Computed values

MACE-MPA-0 (machine-learned potential) predicts that ScInGa$_{2}$Al$_{2}$N$_{6}$ (Cm) (+0.5% (100) biaxial strain) has a total energy per atom referenced to zero strain of 0.502 meV/atom and an average in-plane stress (σ$_{xx}$ + σ$_{yy}$)/2 (tensile > 0) of 1.285 GPa.
rigid-ion Morse (force field) gives Mg$_{3}$Zn$_{4}$O$_{7}$ (Imm2) a G$_{VRH}$ of 34.39 GPa, an E$_{VRH}$ of 95.25 GPa, a Poisson's ratio ν$_{H}$ in the Hill approximation of 0.385, a longitudinal sound velocity v$_{l}$ (polycrystalline) of 6.411 km/s, an isotropic aggregate V$_{S}$ of 2.775 km/s and a Debye temperature derived from elastic moduli of 409.3 K.
MEAM (force field) gives Mn$_{2}$FeCo (Pmm2) a G$_{VRH}$ of 50.38 GPa, an E$_{VRH}$ of 137.5 GPa, a Poisson's ratio ν$_{H}$ in the Hill approximation of 0.364, a longitudinal sound velocity v$_{l}$ (polycrystalline) of 5.458 km/s, an isotropic aggregate V$_{S}$ of 2.521 km/s and a Debye temperature derived from elastic moduli of 371.7 K.
SevenNet-l3i5 (machine-learned potential) predicts that InGa$_{2}$Sb$_{3}$ (Cmc2$_{1}$) has an E$_{f}$ of -0.13 eV atom⁻¹.
RPBE gives HfO2 (P42/nmc) a V/N of 11.6 Å^3/atom. As measured, HfO2 (P21/c) has a volume of 11.53 Å³/atom (diffraction).
PBE gives Zn$_{3}$As$_{2}$ (Pn-3m) (pressure: 4 GPa) a unit-cell parameter a of 5.827 Å, a volumetric mass density of 5.807 g/cm^3, an average nearest-neighbor distance ⟨d$_{NN}$⟩ of 2.523 Å and an average nearest-neighbor distance at the 6-coordinate As site of 2.523 Å. Experiment gives Zn3As2 (Pn-3m) at ambient pressure a = 5.81 Å (diffraction). Experiment gives Zn3As2 (tetragonal) at ambient pressure a density of 5.528 g/cm³.
PBE gives AgAuCd2Bi2 (R3m) (-0.5% biaxial strain in the (0001) plane) a unit-cell parameter a of 4.807 Å, a c-axis lattice parameter of 23.74 Å, a volumetric mass density of 9.939 g/cm^3, an average nearest-neighbor distance ⟨d$_{NN}$⟩ of 2.947 Å, a shortest Au–X distance (X in the first shell) of 2.946 Å and a distance from gold to the furthest atom in its first coordination sphere of 2.961 Å.
PBE predicts that Hf2SrBaO6 (P4/mmm, no. 123) ((001) biaxial strain, ε = +2%) has a strain perpendicular to the (001) plane of -0.887 %.
r2SCAN+SOC gives rock-salt SnS (Fm-3m) a calculated lowest direct band-gap energy E$_{dir}$ of 0.165 eV. When SnS (alpha-SnS, orthorhombic Pnma) is measured, the smallest direct gap is 1.39 eV (single crystal, 27 K, spectroscopic ellipsometry).
PBEsol gives 24R-SiC (-1.5% (0001) biaxial strain) a hole effective mass m$_{h}$* harmonically averaged over directions of 0.728 m_e, a total energy per atom referenced to zero strain of 9.024 meV/atom and an average in-plane stress (σ$_{xx}$ + σ$_{yy}$)/2 (tensile > 0) of -9.496 GPa. As measured, unstrained SiC (4H, P63mc) has a hole mass of 1 m_e (density-of-states).
MACE-MPA-0 (machine-learned potential) predicts that MgSnO$_{2}$ (P4/nmm) (remark: doubtful: it includes the strain energy of another functional's geometry) has an E$_{f}$ of -1.93 eV atom⁻¹.
GFN1-xTB (tight binding) gives Mo$_{4}$SSe$_{7}$ (Cm) (pressure: 4 GPa) (remark: doubtful) an average electron effective mass of 0.85 m_e.
HSE06@PBE gives defect chalcopyrite CdGa2Se4 (I-4) (-1% biaxial strain in the (001) plane) a calculated energy band gap of 2.10 eV. Experimentally, unstrained CdGa2Se4 (I-4) has a band gap of 2.43 eV.
PBEsol predicts that zinc-blende HgSe (F-43m) (+1.5% biaxial strain in the (001) plane) (remark: without LO-TO splitting) has a highest phonon wavenumber at q = 0 (without LO–TO splitting) of 125 cm^-1. Experimentally, unstrained HgSe (F-43m) has a highest zone-centre phonon of 133 cm⁻¹ (90 K, Raman scattering).
PET-MAD-S 1.6 (machine-learned potential) gives Pb$_{3}$S$_{2}$Se (Immm) (uniaxially strained by +1.5% along [100]) a V/N of 27.8 Å^3/atom.
SevenNet-l3i5 (machine-learned potential) predicts that SiGe5N8 (Pm) (+1% biaxial strain in the (001) plane) has a V/N of 12.5 Å^3/atom.
PBEsol gives CaTiO3 (Pm-3m) (on the lattice of SrTiO3) (remark: without LO-TO splitting) a highest phonon wavenumber at q = 0 (without LO–TO splitting) of 538 cm^-1.
r2SCAN predicts that KV$_{3}$Ge$_{2}$O$_{9}$ (P6$_{3}$/mmc) has a magnetization M of 0.40 μ_B/atom.
PBEsol gives LaLuAl$_{2}$O$_{6}$ (R32) (uniaxially strained by +1% along [0001]) a total energy per atom referenced to zero strain of 0.998 meV/atom and a uniaxial stress (tension positive) of 3.359 GPa.
MACE-MPA-0+D3(BJ) (machine-learned potential) predicts that Al2SeS (P-6m2) (+1.5% biaxial strain in the (0001) plane) has a total energy per atom referenced to zero strain of 3.748 meV/atom and an average in-plane stress (σ$_{xx}$ + σ$_{yy}$)/2 (tensile > 0) of 1.672 GPa.
PBEsol gives HfSnSi2O8 (I-4m2) a calculated lowest direct band-gap energy E$_{dir}$ of 2.528 eV.
PBE gives B20 CoSi (P213) (+0.5% biaxial strain in the (111) plane) a lowest zone-center optical phonon frequency (negative if imaginary) of 183.8 cm^-1.
BLYP gives MnFePt6 (P4/mmm) (remark: doubtful: it includes the strain energy of another functional's geometry) an E$_{f}$ of -0.28 eV atom⁻¹.
TPSS gives ScInN$_{2}$ (C2/m) (remark: doubtful: it includes the strain energy of another functional's geometry) an E$_{f}$ of -0.85 eV atom⁻¹.
MS2 predicts that Sr$_{2}$HfTiO$_{6}$ (C2/m) has an E$_{f}$ of -3.46 eV atom⁻¹.
PBEsol gives a sheet of ScAsSe2Te a lowest zone-center optical phonon frequency (negative if imaginary) of 58.61 cm^-1.
HSE06 predicts that anatase TiO$_{2}$ (+2% strain along the [001] axis, no transverse cell relaxation) has a calculated lowest direct band-gap energy E$_{dir}$ of 3.966 eV. When unstrained TiO2 (anatase, I41/amd) is measured, the smallest direct gap is 3.98 eV (experiment quoted from earlier work).
SevenNet-0 (machine-learned potential) gives Hf$_{2}$ZrNbN$_{4}$ (P2/m) a bulk modulus of 283 GPa.
PBEsol gives Ca2ZrPbO6 (P4/mmm) an E$_{f}$ of -2.39 eV atom⁻¹.
SCAN predicts that Pb4C3Ge (Amm2) has a V/N of 22.2 Å^3/atom.
PBEsol gives a sheet of ScSbSeTe2 (remark: doubtful) an E$_{vac}$ − E$_{CBM}$ of 4.93 eV.
r2SCAN predicts that CdPtH$_{6}$ (R-3) (pressure: 1.5 GPa) has a calculated energy band gap of 1.44 eV.